Simulation summary

When BaZrGeO5 (C2/c) is calculated with LDA, the calculated energy band gap is 3.48 eV.
We ran r²SCAN+D3(BJ) on HfS₃ (hafnium trisulfide) (Cmcm) (-1% (010) biaxial strain) and found that its calculated energy band gap is 1.20 eV. Measurements on unstrained HfS3 (monoclinic P2_1/m, P21/m) find a band gap of 2.45 eV (single crystal, UV-VIS absorption).